First-principles data

Q: What does DFT-r2SCAN give for AlV2O4 in Fd-3m?
A: The average volume per atom is 10.0 Å³ per atom.
In experiments on AlV2O4 (Fd-3m), the volume is 9.82 Å³/atom (diffraction).

Q: What does DFT-r2SCAN give for copper cobaltite in I41/amd?
A: The average volume per atom is 9.2 Å³ per atom.

Task: estimate the DFT-r2SCAN result for Sr2CoO3 in P42/mcm.
Answer: average volume per atom 16.3 Å³ per atom

Q: What does DFT-r2SCAN give for hexagonal MnNiGa in P63/mmc?
A: The average volume per atom is 13.0 Å³ per atom.

Task: estimate the DFT-r2SCAN result for Ba2Fe2O5 in P4/mmm.
Answer: average volume per atom 14.2 Å³ per atom

Task: estimate the DFT-r2SCAN result for L21 TiMnCo2.
Answer: average volume per atom 12.5 Å³ per atom

Q: What does r2SCAN+U give for LiNbO3-type FeScO3?
A: The average volume per atom is 10.9 Å³ per atom.

Q: What does DFT-r2SCAN give for RaFe2As2 in I4/mmm?
A: The average volume per atom is 22.5 Å³ per atom.

Task: estimate the r2SCAN+U result for RbFeF3 in Cmmm.
Answer: average volume per atom 14.5 Å³ per atom

Q: What does DFT-r2SCAN give for Ta3Ni5Si in P63/mcm?
A: The average volume per atom is 12.8 Å³ per atom.

Task: estimate the DFT-r2SCAN result for LaCo8Br in P-3.
Answer: average volume per atom 16.4 Å³ per atom

Task: estimate the DFT-r2SCAN result for KMn4Ru2Te2 in I4/mmm.
Answer: average volume per atom 20.6 Å³ per atom

Q: What does DFT-r2SCAN give for MnCo in Pm-3m?
A: The average volume per atom is 11.5 Å³ per atom.

Q: What does DFT-r2SCAN give for Mn2Co4BeSi in P4/mmm?
A: The average volume per atom is 10.4 Å³ per atom.

Q: What does DFT-r2SCAN give for NiFeN in P4/mmm?
A: The average volume per atom is 9.7 Å³ per atom.

Q: What does DFT-r2SCAN give for Co2MnAl in Fm-3m?
A: The average volume per atom is 11.3 Å³ per atom.

Task: estimate the DFT-r2SCAN result for Ruddlesden-Popper Ba2ZrO4.
Answer: average volume per atom 16.9 Å³ per atom
When it is measured, the volume is 17.16 Å³/atom (diffraction).

Q: What does r2SCAN+rVV10 give for Ca9Sb6O2 in I4/m?
A: The average volume per atom is 27.4 Å³ per atom.

Task: estimate the DFT-r2SCAN result for Mn2Ni3Ge in P4/mmm.
Answer: average volume per atom 12.2 Å³ per atom

Task: estimate the DFT-PBE result for MnNiZn in P4mm.
Answer: average volume per atom 12.7 Å³ per atom

Task: estimate the DFT-r2SCAN result for Th2CBr in P63/mmc.
Answer: average volume per atom 23.4 Å³ per atom

Task: estimate the DFT-r2SCAN result for La2NiO4 in I4/mmm.
Answer: average volume per atom 13.4 Å³ per atom
In experiments on it, the volume is 13.61 Å³/atom (diffraction).

Q: What does DFT-r2SCAN give for Ag6Mo2O7ClF3 in P3m1?
A: The average volume per atom is 14.9 Å³ per atom.
Experiment gives Ag6Mo2O7ClF3 (P3m1) a volume of 14.97 Å³/atom (diffraction).

Q: What does DFT-r2SCAN give for Sc2N in R-3m?
A: The average volume per atom is 15.9 Å³ per atom.